Simulation summary

| crystal | space group | case | experimental value | method | remark | result |
|---|---|---|---|---|---|---|
| Cu2MgSiO4 | P-3m1 | - | - | PBEsol | doubtful | density of states N(E) averaged over approximately EF ± 0.2 eV 0.301 states/eV per atom |
| WV3O8 | C2/m | - | - | r2SCAN | - | density of states N(E) averaged over approximately EF ± 0.4 eV 0.359 states/eV per atom; spin polarization near EF 97.85 %; largest single-site spin moment (m_max) 1.293 Bohr magnetons |
| Pt2Al3 | P-3m1 | biaxially strained by -0.8% in the (0001) plane | - | MACE-MPA-0 (machine-learned potential) | without LO-TO splitting | highest optical phonon frequency at Γ 336 cm^-1 |
| RbGaF4 | I-4m2 | keeping the CsGaF4 lattice | - | PBE | - | lowest optical phonon frequency at Γ (imaginary shown as negative) 15.85 cm^-1; mean electronic dielectric constant ε∞ 1.829; mean long-wavelength refractive index 1.352; optical anisotropy Δn (ne − no) -0.004 |
| In3NP2 | Pm | biaxially strained by -0.8% in the (001) plane | - | r2SCAN | - | atomic volume 22 Å^3/atom |
| 2H-germanium | - | - | - | r2SCAN | doubtful: the gap is so narrow that the bands may be crossed or inverted | calculated minimum vertical band gap 0.058 eV |
| Ge2SiN4 | Imma | initial structure: Imma, form 1 | - | PBEsol | - | atomic volume 9 Å^3/atom |
| TiAsCl | P3m1 | - | - | LDA | - | bulk modulus K 38 GPa |
| HZO | P-4m2 | +3% uniaxial deformation along [001], cell otherwise fixed | - | PBE | - | lowest optical phonon frequency at Γ (imaginary shown as negative) 27.92 cm^-1; mean electronic dielectric constant ε∞ 5.187; mean long-wavelength refractive index 2.277; optical anisotropy Δn (ne − no) -0.144 |
| PdTi | Pm-3m | keeping the CoTi lattice | - | LDA | - | calculated band-gap energy 0.0 eV |
| V5B2Si T2 phase | - | - | volume = 11.38 Å³/atom (diffraction) | PBEsol | - | atomic volume 11 Å^3/atom |
| Sn3In2O6 | I4/mmm | keeping the Pb3In2O6 lattice | - | r2SCAN | - | reciprocal of the direction-averaged inverse hole effective mass 0.690 m_0 |
| CoNiSi2 | Pmn21 | biaxially strained by -0.5% in the (100) plane | - | PBE | - | lattice parameter along the a axis 3.188 Å; b lattice parameter 5.195 Å; unit-cell parameter c 5.771 Å; ρ 6.039 g/cm³; avg. NN distance rNN 2.276 Å; smallest first-neighbour distance of cobalt 2.290 Å |
| VRu | Pm-3m | keeping the VFe lattice | - | LDA | - | density of states N(E) averaged over approximately EF ± 0.2 eV 1.235 states/eV per atom; average Fermi velocity 3.930 10⁵ m/s |
| MoP | P-6m2 | - | highest zone-centre phonon = 409 cm⁻¹ (single crystal, Raman at room temperature) | PBE | without LO-TO splitting | highest optical phonon frequency at Γ 401 cm^-1 |
| Co2NiSi6 | Cmmm | - | - | r2SCAN | doubtful: it includes the strain energy of another functional's geometry | energy relative to the ordered I4/mmm structure -3.282 meV per atom |
| MgCdZn2O4 | Amm2 | - | - | HSE06@PBE | - | calculated band-gap energy 2.3 eV |
| HgMgS2 | P3m1 | - | - | PBE | - | bulk modulus K 53 GPa |
| NaLiTi2O4 | C2/m | biaxially strained by +2% in the (001) plane | - | LDA | - | density of states N(E) averaged over approximately EF ± 0.2 eV 0.459 states/eV per atom |
| Sb4NI | P3m1 | - | - | rev-vdW-DF2 | - | ρ 6.623 g/cm³; avg. NN distance rNN 2.790 Å; lattice parameter along the a axis 3.880 Å; unit-cell parameter c 24.16 Å; avg. 1NN shell distance (Sb site) 2.808 Å |
| MoSeTe | P-3m1 | - | - | HSE06@PBE | - | calculated band-gap energy 0.8 eV |
| MgLu2TiO6 | P4/mmm | on the lattice of MgLa2TiO6 | - | PBEsol | - | calculated minimum vertical band gap 2.402 eV |
| 27R-silicon carbide | - | biaxially strained by -2.4% in the (0001) plane | - | MACE-MPA-0 (machine-learned potential) | - | E_strain 22.46 meV per atom; half-trace of the in-plane stress tensor (compression negative) -14.74 GPa |
| ZrNi7Si8 | Cmmm | - | - | PET-OMat-S (machine-learned potential) | - | lowest optical phonon frequency at Γ (imaginary shown as negative) -106.5 cm^-1 |